formula, space group, system, theory, remark, result, observed
tetragonal CuBa2Tl2O6, -, uniaxially strained by -1.5% along [001], DFT (PBEsol), -, average volume per atom 15.6 Å3/atom, unstrained CuBa2Tl2O6 (Cmce): volume = 15.87 Å³/atom (diffraction)
SrMgF4, Cmc21, +2% biaxial strain in the (001) plane, CHGNet 0.3.0 (machine-learned potential), -, average volume per atom 14.2 Å3/atom, "unstrained SrMgF4 (P21): volume = 13.20 Å³/atom (150 K, diffraction)"
TaZrSi2, "Pmc21, #26", -, revTPSS, -, DOS within ~0.2 eV of EF 0.412 states/eV per atom, -
Al2Cu3Ag3, "Pm, #6", -, DFT (PBE), -, DOS within ~0.2 eV of EF 0.320 states/eV per atom, -
InSc6N7, "Immm, #71", -, DFT (PBE), -, electron effective mass m* 0.27 m0, -
wurtzite ZnO, -, -, PBE+D2, -, theoretical minimum direct band gap 0.843 eV, "band gap = 3.37 eV (powder, 10 K, photoluminescence)"
rutile TiO2, P42/mnm, -2% biaxial strain in the (001) plane, DFT (PBEsol), without LO-TO splitting, maximum zone-center phonon frequency (no LO-TO splitting) 832 cm⁻¹, "unstrained TiO2 (rutile, P42/mnm): highest zone-centre phonon = 826 cm⁻¹ (B2g, highest Raman-active mode)"
W2GaCuO8, "P2, #3", -, PET-MAD-S 1.6+D3(BJ) (machine-learned potential), -, average volume per atom 10.6 Å3/atom, -
rhombohedral As, -, -, DFT (PBEsol), -, largest normal-mode wavenumber at the simulation cell's Brillouin-zone center 234.0 cm⁻¹, -
ordered W0.25Mo0.75S1.75Se0.25, "P3m1, #156", uniaxially strained by -4.5% along [1-100], PBE+D3(BJ), -, E_strained − E_unstrained 26.89 meV/atom; uniaxial stress σ (positive in tension) -11.01 GPa, -
ordered Sn0.25Ge0.75Te, "R-3m, #166", -, PET-OMat-S (machine-learned potential), -, average volume per atom 28.4 Å3/atom, -
PbCsCl2Br, "P4/mmm, #123", "biaxial ε∥ = -1.2%, (100) plane", DFT (PBE), -, c-axis length 5.960 angstrom; crystal density 4.193 g cm⁻³; average distance from each atom to its closest neighbor 3.113 angstrom; distance from cesium to the closest atom in its first coordination shell 4.039 angstrom; longest Cs–neighbour distance in the first coordination sphere 4.143 angstrom; ε⊥ (normal to the (100) plane) 0.399 %, -